Calculated properties

r2SCAN+rVV10 predicts that intermetallic Fe8Co2InSn (I4/mmm, #139) has a magnetization M of 2.11 μ_B/atom.

B3LYP gives nickel stannate (NiSnO3) (R-3, #148) (uniaxial strain ∥ [11-20]: -2.25%) a magnetization M of 0.40 μ_B/atom.

PBEsol predicts that MnZn3Te4 (P-42m) (-1.6% biaxial strain in the (110) plane) has a magnetization M of 0.00 μ_B/atom.

AM05 gives MnNi3Ga2 (P-3m1) (+0.75% biaxial strain in the (0001) plane) a magnetization M of 0.66 μ_B/atom.

WC gives Cd2MnS3 (cadmium manganese sulfide) (P63mc, #186) ((11-20) in-plane biaxial strain of +3%) (remark: not the ground state) a magnetization M of 0.83 μ_B/atom.

PBEsol predicts that intermetallic Sc2CoAg (P4/mmm, #123) (under an applied pressure of 1.5 GPa) has a magnetization M of 0.09 μ_B/atom.

r2SCAN predicts that CsCl-type CoTi ((110) in-plane biaxial strain of +1%) has a magnetization M of 0.43 μ_B/atom.

r2SCAN gives HfZr2VN4 (hafnium zirconium vanadium nitride) (I4/mmm, #139) (using the HfZr2NbN4 cell parameters) a magnetization M of 0.26 μ_B/atom.

r2SCAN+rVV10 predicts that magnetite (Fe3O4) (Fd-3m) (+3% uniaxial strain along [001]) has a magnetization M of 2.00 μ_B/atom. As measured, unstrained Fe3O4 (inverse spinel, Fd-3m) has a saturation moment per atom of 0.586 μB (low temperature).

LDA+U gives cubic perovskite strontium ferrate(IV) (Pm-3m, #221) (+4.5% axial strain along [001] at fixed cross-section) a magnetization M of 0.85 μ_B/atom. In the lab, unstrained SrFeO3 (Pm-3m) shows a saturation moment per atom of 0.7 μB (in a saturating field, 4 K, pulsed-field magnetization along [111]).

PBEsol gives ZnGdPtGe2 (I-4m2) (on the lattice of MgGdPtGe2) a magnetization M of 1.39 μ_B/atom.

PBEsol gives CsFeF6 (cesium iron fluoride) (R-3m, #166) a magnetization M of 0.38 μ_B/atom.

HSEsol predicts that intermetallic GdPt5Al2 (I4/mmm, #139) has a magnetization M of 0.89 μ_B/atom.

r2SCAN gives FeNiPd7 (Fmm2) a magnetization M of 0.73 μ_B/atom.

revTPSS gives Se2Te2VZr (P2/m, #10) a magnetization M of 0.21 μ_B/atom.

r2SCAN predicts that L12 FePt3 (Pm-3m, #221) ((001) in-plane biaxial strain of -1.6%) (remark: not the ground state) has a magnetization M of 1.18 μ_B/atom. As measured, unstrained FePt3 (disordered fcc, Fm-3m) has a saturation moment per atom of 1 μB (disordered by cold working, low temperature).

PBEsol predicts that Co2GaGe (cobalt gallium germanide) (Fm-3m, #225) ((001) in-plane biaxial strain of +3%) has a magnetization M of 0.30 μ_B/atom.

r2SCAN gives intermetallic HfAl2Mn3 (P4/mmm, #123) (under +5.4% shear between [100] and [001]) a magnetization M of 1.52 μ_B/atom.

r2SCAN+rVV10 predicts that VRu2Si (Fm-3m) (at 7.5 GPa) (remark: not the ground state) has a magnetization M of 0.25 μ_B/atom.

PBEsol gives TiF3 (Pm-3m) a magnetization M of 0.25 μ_B/atom.

r2SCAN gives SrCr2C2 (I4/mmm) (+1% biaxial strain in the (001) plane, other dimensions held) a magnetization M of 0.82 μ_B/atom.

HISS gives intermetallic Fe3AlNi2 (P3m1, #156) a magnetization M of 1.76 μ_B/atom.

LDA gives intermetallic CoPtCu10 (C2/m, #12) a magnetization M of 0.10 μ_B/atom.

optB86b-vdW gives A15 Fe (Pm-3n) (+2.4% biaxial strain in the (001) plane) a magnetization M of 2.41 μ_B/atom. As measured, unstrained Fe (Im-3m) has a saturation moment per atom of 2.216 μB (near 0 K).

WC predicts that trimanganese silicide (Mn3Si) (Pm-3n, #223) has a magnetization M of 0.35 μ_B/atom.

r2SCAN predicts that D019 GeMn3 (under biaxial strain of +2.4% in the (0001) plane, other dimensions fixed) has a magnetization M of 2.74 μ_B/atom. When unstrained GeMn3 (D0_22, I4/mmm) is measured, the saturation moment per atom is 0.23 μB (298 K, composition Mn3.4Ge).

HSE06 predicts that Ba3FeBi2O9 (barium iron bismuth oxide) (P-3m1, #164) has a magnetization M of 0.31 μ_B/atom.

PBEsol predicts that LaMnFeGe2 (lanthanum manganese iron germanide) (I-4m2, #119) has a magnetization M of 0.55 μ_B/atom.

PBEsol gives intermetallic PrScPt2Zn (F222, #22) a magnetization M of 0.49 μ_B/atom.

HSE06 predicts that intermetallic Ru2Ir2Co (Immm, #71) has a magnetization M of 0.72 μ_B/atom.

r2SCAN predicts that VFe (Pm-3m) (remark: doubtful) has a magnetization M of 0.42 μ_B/atom. As measured, it has a saturation moment per atom of 0.41 μB (saturation magnetisation).

r2SCAN-L predicts that Mn3Ir (Pm-3n) (remark: not the ground state) has a magnetization M of 1.47 μ_B/atom.